DFT results

When In2B3N3As2 [R3m, No. 160] (at a pressure of 3 GPa) is calculated with rVV10 (remark: doubtful), the DOS near E_F (about ±0.2 eV) is 0.173 states/eV per atom. When BaFe2ZrO6 [P4/mmm, No. 123] is calculated with DFT (r2SCAN), the DOS near E_F (about ±0.2 eV) is 0.450 states/eV per atom, the spin polarisation near the Fermi level is -61.12 % and the largest local spin magnetic moment μ_spin is 3.535 Bohr magnetons. We ran DFT (PBE) on CuGaSe2 [P3m1, No. 156] and found that its DOS near E_F (about ±0.2 eV) is 0.193 states/eV per atom and its mean Fermi velocity ⟨v_F⟩ is 2.569 10⁵ m/s. When C54 TiSi2 [Fddd, No. 70] (at a pressure of 3 GPa) is calculated with DFT (PBE), the DOS near E_F (about ±0.2 eV) is 0.362 states/eV per atom. When VPtSe4 [C2/m, No. 12] is calculated with vdW-DF2, the DOS near E_F (about ±0.2 eV) is 0.430 states/eV per atom, the spin polarisation near the Fermi level is 61.94 % and the largest local spin magnetic moment μ_spin is 1.409 Bohr magnetons. We ran LDA (VWN) on CaBi3 [Pm-3m, No. 221] (cell parameters taken from BaBi3) (remark: doubtful) and found that its DOS near E_F (about ±0.2 eV) is 0.481 states/eV per atom and its mean Fermi velocity ⟨v_F⟩ is 9.195 10⁵ m/s. When Ti2YScO6 [P3m1] is calculated with vdW-DF, the DOS near E_F (about ±0.2 eV) is 0.387 states/eV per atom, the spin polarisation near the Fermi level is 97.86 % and the largest local spin magnetic moment μ_spin is 0.958 Bohr magnetons. We ran DFT (PBEsol) on WTiO4 [Cmmm, No. 65] (at a pressure of 2 GPa) and found that its DOS near E_F (about ±0.2 eV) is 0.578 states/eV per atom. When IrCu5 [C2/m, No. 12] (cell parameters taken from NiCu5) is calculated with DFT (PBEsol), the DOS near E_F (about ±0.2 eV) is 0.535 states/eV per atom. We ran DFT (r2SCAN) on fcc Co and found that its DOS near E_F (about ±0.2 eV) is 0.645 states/eV per atom, its mean Fermi velocity ⟨v_F⟩ is 5.398 10⁵ m/s, its spin polarisation near the Fermi level is -60.68 %, its G_H is 105.2 GPa, its isotropic Young's modulus in the Voigt–Reuss–Hill (VRH) scheme is 270.3 GPa and its elastic tensor component C11 is 282.6 GPa. Experimentally, Co (Fm-3m) has a Young's modulus of 199.7 GPa (β (fcc), 298 K) and a C11 of 225 GPa (298 K). Experimentally, Co (P63/mmc) has a shear modulus of 75 GPa. We ran revTPSS on HfCoSi [F-43m] and found that its DOS near E_F (about ±0.2 eV) is 1.174 states/eV per atom, its mean Fermi velocity ⟨v_F⟩ is 1.897 10⁵ m/s, its spin polarisation near the Fermi level is -40.24 % and its largest local spin magnetic moment μ_spin is 0.561 Bohr magnetons. When PdAuSn8 [C222] (-1.6% biaxial strain in the (010) plane) is calculated with rSCAN, the DOS near E_F (about ±0.2 eV) is 0.364 states/eV per atom and the mean in-plane normal stress in the tension-positive convention is -1.293 GPa. We ran DFT (PBE) on La2MnFeO6 [R-3, No. 148] (remark: not the ground state) and found that its DOS near E_F (about ±0.2 eV) is 0.291 states/eV per atom, its spin polarisation near the Fermi level is -99.84 % and its largest local spin magnetic moment μ_spin is 3.540 Bohr magnetons. We ran DFT (PBE) on zinc-blende GaBi [F-43m] and found that its DOS near E_F (about ±0.2 eV) is 0.114 states/eV per atom, its G_H is 19.98 GPa, its isotropic Young's modulus in the Voigt–Reuss–Hill (VRH) scheme is 50.72 GPa, its elastic tensor component C11 is 54.73 GPa, its elastic tensor component C12 is 27.56 GPa and its elastic tensor component C44 is 25.88 GPa. When FePt [Pm-3m, No. 221] is calculated with SCAN (remark: not the ground state), the DOS near E_F (about ±0.2 eV) is 1.090 states/eV per atom, the mean Fermi velocity ⟨v_F⟩ is 3.810 10⁵ m/s, the spin polarisation near the Fermi level is -70.57 % and the largest local spin magnetic moment μ_spin is 3.275 Bohr magnetons. In the lab, FePt (CuAuI type, P4/mmm) shows an ordered moment of 2.8 μB (for Fe, 300 K, ordered, moment parallel to c, neutron diffraction). When NiAg [R-3m, No. 166] is calculated with DFT (LDA), the DOS near E_F (about ±0.2 eV) is 0.974 states/eV per atom, the mean Fermi velocity ⟨v_F⟩ is 3.142 10⁵ m/s and the largest local spin magnetic moment μ_spin is 0.058 Bohr magnetons. We ran DFT (LDA) on Au3InSb [P2/m] and found that its DOS near E_F (about ±0.2 eV) is 0.360 states/eV per atom. We ran DFT (PBE) on Pt2Mo-type VNi2 (at a pressure of 4.5 GPa) and found that its DOS near E_F (about ±0.2 eV) is 0.878 states/eV per atom, its mean Fermi velocity ⟨v_F⟩ is 3.418 10⁵ m/s, its isotropically averaged Drude plasma energy is 5.309 eV and its bulk resistivity × MFP, directional mean is 6.661 10⁻¹⁶ Ω m². We ran DFT (LDA) on Si2GeSn [R3m, No. 160] (-1.5% uniaxial deformation along [11-20]) and found that its DOS near E_F (about ±0.2 eV) is 0.085 states/eV per atom. When ZrWC2 [P-6m2, No. 187] (-1.2% biaxial strain parallel to (0001)) is calculated with DFT (LDA), the DOS near E_F (about ±0.2 eV) is 0.634 states/eV per atom and the mean Fermi velocity ⟨v_F⟩ is 3.222 10⁵ m/s. We ran DFT (r2SCAN) on TiIn [P4/mmm] and found that its DOS near E_F (about ±0.2 eV) is 0.712 states/eV per atom, its mean Fermi velocity ⟨v_F⟩ is 4.020 10⁵ m/s and its ΔE relative to the CuPt-type structure is -188.0 meV per atom. When LuGa3 [Pm-3m] is calculated with SCAN, the DOS near E_F (about ±0.2 eV) is 0.355 states/eV per atom and the mean Fermi velocity ⟨v_F⟩ is 8.321 10⁵ m/s. When La2Ag4TlCd [P4/mmm] (+3.6% shear strain between [001] and [110]) is calculated with DFT (PBE), the DOS near E_F (about ±0.2 eV) is 0.697 states/eV per atom, the ΔE vs. the undeformed cell is 1.517 meV per atom and the tangential stress is 0.512 GPa. We ran DFT (PBE) on HfCoSi4 [Amm2, No. 38] (cell parameters taken from HfTiSi4) and found that its DOS near E_F (about ±0.2 eV) is 0.554 states/eV per atom.